Calculations on Ga4Al3P4As3 in Imm2 with r²SCAN+SOC yield an effective mass of electrons of 0.39 m_e. Calculations on NbS in I4_1md with r2SCAN yield an atomic volume of 15.6 Å^3/atom. Experimentally, NbS (P-6m2) has a volume of 15.55 Å³/atom (diffraction).